Computed values

formula; space group; case; expt.; functional; remark; result
ScTaFeGe2; C2/m; -; -; MACE-MPA-0 (machine-learned potential); -; volume 16 Å³ per atom
Ga1 Li1 Se2; P-4m2; -; -; GGA-PBEsol; doubtful; static dielectric constant 9
TiOF2; P4/mmm; -; -; GGA-PBEsol; doubtful: two programs disagree under PBEsol; elastic constant C33 520.7 GPa
NiAs-type AlAs; P63/mmc; ε_[0001] = -2%, uniaxial; -; OFR2; -; "density of states within about 0.2 eV of the Fermi level 0.148 states/eV per atom; energy relative to the unstrained cell 2.681 meV/atom; uniaxial stress, positive in tension -2.702 GPa"
Cs2 O4 U1; I4/mmm; (001) in-plane biaxial strain of +1.5%; -; GGA-PBEsol; -; volume 21 Å³ per atom
Cu1 La3 S7 Ti1; P63; -; -; GGA-PBEsol; -; static dielectric constant 17
Mg1 O8 P2 Sn1; C2/m; (010) in-plane biaxial strain of -0.5%; -; GGA-PBEsol; -; "energy relative to the unstrained cell 0.405 meV/atom; mean in-plane stress, positive in tension -0.693 GPa"
PdPtCu2O4; P2/m; -1% uniaxial strain along [001]; -; r²SCAN; -; "reflectance at 589 nm 67.04 %; refractive index at 589 nm 1.173; extinction coefficient at 589 nm 3.085; refractive index at 193 nm 1.052; extinction coefficient at 193 nm 1.184"
S3 Sc4; Cmmm; (001) in-plane biaxial strain of -4.5%, no out-of-plane cell relaxation; -; GGA-PBEsol; -; "density of states within about 0.2 eV of the Fermi level 0.412 states/eV per atom; energy relative to the unstrained cell 60.95 meV/atom; mean in-plane stress, positive in tension -12.73 GPa"
Cr1 Pd2 Te4; C2/m; all spins aligned parallel; -; GGA-PBEsol; -; calculated band gap 0.0 eV
Ca1 H6 Ti1; R-3m; -; -; TASK; -; calculated band gap 0.8 eV
Cu1 La2 O1 P2; C2/m; (001) in-plane biaxial strain of -0.5%; -; MACE-MPA-0 (machine-learned potential); -; volume 20 Å³ per atom
Ba1 Mg2 O3; Immm; -; -; GGA-PBEsol; -; electron effective mass 0.54 electron masses
SnGe3C2; P3m1; -; -; r²SCAN; -; "lattice constant a 3.611 Å; lattice constant c 9.034 Å; density 5.868 g/cm³; mean distance to the nearest neighbour 2.052 Å"
Ca1 Fe2 Si2; I4/mmm; ε_[001] = -3%, uniaxial; -; DFT-LDA; -; magnetic moment 0.0 μB per atom
Cu2 Ge1 Hg1 Se2 Te2; Amm2; -; -; PET-OMAD-S+D3(BJ) (machine-learned potential); -; volume 24 Å³ per atom
Li1 Mg1 Pb1 Pt1; F-43m; -; -; WC; -; "density of states within about 0.2 eV of the Fermi level 0.267 states/eV per atom; mean Fermi velocity 9.555 10⁵ m/s"
Pt2 S4 Se2 Sn1; P3m1; (0001) in-plane biaxial strain of +1.5%, no out-of-plane cell relaxation; -; PET-MAD-S 1.6+D3(BJ) (machine-learned potential); -; "energy relative to the unstrained cell 5.735 meV/atom; mean in-plane stress, positive in tension 2.915 GPa"
Au1 F4 Rb1; P4/mmm; -; Au1 F4 Rb1 (I4/mcm): volume = 18.86 Å³/atom (diffraction); GGA-PBEsol; -; volume 19 Å³ per atom
Mo2Zr2S5Te3; P3m1; on the lattice of Mo2W2S5Te3; -; DFT-LDA; -; magnetic moment 0.0 μB per atom
Mo2 O8 Zr1; P-3m1; under uniaxial strain of +2% in the [11-20] direction, other dimensions fixed; -; HSE; -; calculated smallest direct gap 4.586 eV
Cu1 Ir1 Nb1 Ru1; Pmmm; (001) in-plane biaxial strain of +2.4%; -; rMGGAC; -; "density of states within about 0.2 eV of the Fermi level 0.881 states/eV per atom; mean Fermi velocity 3.013 10⁵ m/s"
C15 YCo2; -; -; -; DFT-LDA; -; "density of states within about 0.2 eV of the Fermi level 1.417 states/eV per atom; largest spin moment on one atom 0.000 μB"
Ag1 Al4 Cu2; R-3m; under 4 GPa; -; r²SCAN; -; "lattice constant a 2.755 Å; lattice constant c 45.63 Å; density 5.697 g/cm³; mean distance to the nearest neighbour 2.618 Å; shortest distance from Ag to its first shell of neighbours 2.714 Å; longest distance from Ag to its first shell of neighbours 2.755 Å"
Cu1 In5; P4/mmm; -; -; HSE; -; calculated band gap 0.0 eV
Te3 W1; Cmcm; using the NbTe3 cell parameters; -; r²SCAN; -; density of states within about 0.2 eV of the Fermi level 0.472 states/eV per atom
In5AlP2As4; P4mm; -; -; GGA-PBEsol; -; density of states within about 0.4 eV of the Fermi level 0.454 states/eV per atom
Br8 Pd4 Se1 Te3; Cm; -; -; EV93; -; calculated smallest direct gap 0.941 eV
SrCd2Bi2; P-3m1; -; -; MACE-MPA-0 (machine-learned potential); -; volume 33 Å³ per atom
Ba3Cu6SiGe2; C2/m; C2/m order with 56% unlike pairs; -; r²SCAN; -; formation energy -0.3 eV per atom
Ge1 O8 Pb3; P2; (001) in-plane biaxial strain of -4.5%, no out-of-plane cell relaxation; -; HSE; -; calculated band gap 1.3 eV
Cr1 Se2 Te4 W2; P3m1; without spin polarization; -; vdW-DF-cx; -; density of states within about 0.4 eV of the Fermi level 0.292 states/eV per atom